DFT results

BaCO3 (C2/m), (100) surface, 10.1 Å film by DFT (PBEsol) → valence band maximum below the vacuum level 5.28 eV
Ag2GeS3 (Cmc2_1, No. 36) by DFT (PBE) → cell parameter a 11.97 Å, b 7.047 Å, c-axis lattice parameter 6.543 Å, ρ 4.628 g cm⁻³, average nearest-neighbor distance ⟨dNN⟩ 2.341 Å, shortest interatomic distance 2.214 Å [observed: a = 11.788, b = 7.075, c = 6.343 Å (300 K, synchrotron powder XRD, on the paper's own axes), density 4.82 g/cm³ (orthorhombic, experimental)]
CSi3 (R3m, No. 160), (11-20)-oriented surface, 5.1 Å slab by r2SCAN meta-GGA → surface energy 1.20 J/m2
ordered BeBr1.5Cl0.5 (Cm, No. 8) by r²SCAN+D3(BJ) → ρ 3.193 g cm⁻³, average nearest-neighbor distance ⟨dNN⟩ 2.107 Å, cell parameter a 11.64 Å, b 5.441 Å, c-axis lattice parameter 5.439 Å, β angle of the conventional unit cell 117.7 °
Si5C3Ge2 (I-4m2, No. 119), indium atom occupying a silicon lattice site (In_Si) (site 3 of 3), doped with 10% indium by DFT-LDA → near-Fermi-level density of states (DOS, window half-width ≈ 0.4 eV) 0.148 states/eV per atom
LaCuSi (P63/mmc), Ge substituting for Si, 1 in 8 by DFT (PBEsol) → near-Fermi-level density of states (DOS, window half-width ≈ 0.4 eV) 0.596 states/eV per atom
PdNiSi2 (P4mm), (110) surface, 6.8 Å film by DFT (PBEsol) → near-Fermi-level density of states (DOS, window half-width ≈ 0.2 eV) 0.327 states/eV per atom
Ta5TiC6 (Cmmm, No. 65), germanium atom occupying a carbon lattice site (Ge_C) (site 1 of 4), doped with 8.33% germanium by DFT (PBEsol) → cell parameter a 4.502 Å, b 13.47 Å, c-axis lattice parameter 4.500 Å, average nearest-neighbor distance at the 6-coordinate dopant site 2.425 Å, per-atom volume change ΔV/V0 5.124 %
Cs2SeBr6 (Fm-3m), (111) surface, 12.3 Å film by DFT (PBEsol) → surface energy 0.07 J/m2
FeNiN (P4/mmm, No. 123) by DFT (PBE) → near-Fermi-level density of states (DOS, window half-width ≈ 0.4 eV) 0.890 states/eV per atom, degree of spin polarisation around EF -29.61 %, maximum spin magnetic moment on a single atom 2.245 μ_B
GaSb, (110)-oriented slab, thickness ≈ 9 Å, As substituted for the outermost Sb by DFT (PBE) → EA 3.94 eV
SnSiO4 (Cmmm), Bi substituting for Sn, 1 in 4 by DFT (PBEsol) → substitution energy E_sub 3.44 eV
ordered In0.5Ga0.5S0.5Se0.5 (P3m1, No. 156) by PBE+D3(BJ) → electron band mass 0.13 m0
AlInP6O18 (P1) by PBE+D3 (remark: doubtful: it includes the strain energy of another functional's geometry) → ΔE_mix vs. Cc InP3O9 and Cc AlP3O9 0.401 meV per atom
GaAl5As6 (Cm) by DFT (PBE) → atomic volume 23.7 A^3/atom
In2NAs (P3m1) by DFT (PBEsol) → cell parameter a 3.863 Å, c-axis lattice parameter 6.581 Å, ρ 6.221 g cm⁻³, average nearest-neighbor distance ⟨dNN⟩ 2.290 Å, shortest interatomic distance 2.161 Å
MoSSe (C2/m, No. 12) by PBE+D3(BJ) → average interlayer spacing 6.241 Å
In5NAs4 (R3m, No. 160), (11-20)-oriented surface, 6.3 Å slab by DFT-LDA (remark: doubtful: it includes the strain energy of another functional's geometry) → surface energy 0.59 J/m2
MoSeTe (P-3m1, No. 164), 2D sheet, 4-layer stack by RPBE → EA 4.33 eV
In3Sb (Pm-3m) by DFT-LDA → cell parameter a 4.670 Å
ordered Ba2MgInSi1.5Ge0.5 (Fmm2, No. 42) by DFT (PBEsol) → near-Fermi-level density of states (DOS, window half-width ≈ 0.4 eV) 0.487 states/eV per atom, ΔE_mix vs. Pmm2 Ba2MgInGe2 and Pmm2 Ba2MgInSi2 1.293 meV per atom
LaI2 (I4/mmm, No. 139), 2D sheet, 1L nanosheet by PBE+D3(BJ) → near-Fermi-level density of states (DOS, window half-width ≈ 0.2 eV) 0.375 states/eV per atom
Hf2TaC3 (P-3m1, No. 164) by DFT (PBEsol) → minimum optical phonon frequency ω_min at the Γ point (imaginary modes negative) 106.8 cm⁻¹
strontianite (SrCO3) (Pnma, No. 62) by PBE+D3 (remark: doubtful: it includes the strain energy of another functional's geometry) → heat of formation -2.40 eV per atom [observed: formation enthalpy -291.4 kcal/mol (strontianite)]
Cr3Se4 (C2/m, No. 12), (0 0 1)-oriented surface, 16.8 Å slab by PET-OMat-S (machine-learned potential) → surface energy 1.00 J/m2
BiSb3Se4Te2, neutral Bi-on-Se antisite (site 2 of 4) in a sheet, 20-atom cell, from the pure elements by MACE-MPA-0 (machine-learned potential) → defect formation energy 0.68 eV
rutile MgF2 (P4_2/mnm, No. 136), neutral interstitial hydrogen (H_i), 24-atom cell, F-rich growth conditions by SCAN (remark: doubtful: it includes the strain energy of another functional's geometry) → defect formation energy 3.02 eV
Ta2NbCN2 (Amm2) by MACE-MPA-0 (machine-learned potential) (remark: without LO-TO splitting) → highest Γ-point phonon frequency 568 cm⁻¹
wurtzite GaP, (10-10)-oriented surface, 10.0 Å slab by PBE+D3 → valence band maximum below the vacuum level 5.07 eV [observed: GaP (F-43m): ionisation energy 6 eV (approximate)]
rutile VO2, (1 0 0)-oriented surface, 9.1 Å slab by PET-OMat-S (machine-learned potential) → surface energy 1.02 J/m2
ordered Zn0.5Hg0.5S0.5Te0.375Se0.125 (P3m1, No. 156) by r2SCAN meta-GGA (remark: doubtful: it includes the strain energy of another functional's geometry) → ΔE_mix vs. P3m1 ZnHgSSe and P3m1 ZnHgSTe 1.537 meV per atom
GaAlNAs (P3m1), (11-20) surface, 9.0 Å film by DFT (PBE) → average nearest-neighbor distance ⟨dNN⟩ 2.028 Å, film thickness t from the outermost nuclear positions 8.406 Å, shortest interatomic distance 1.812 Å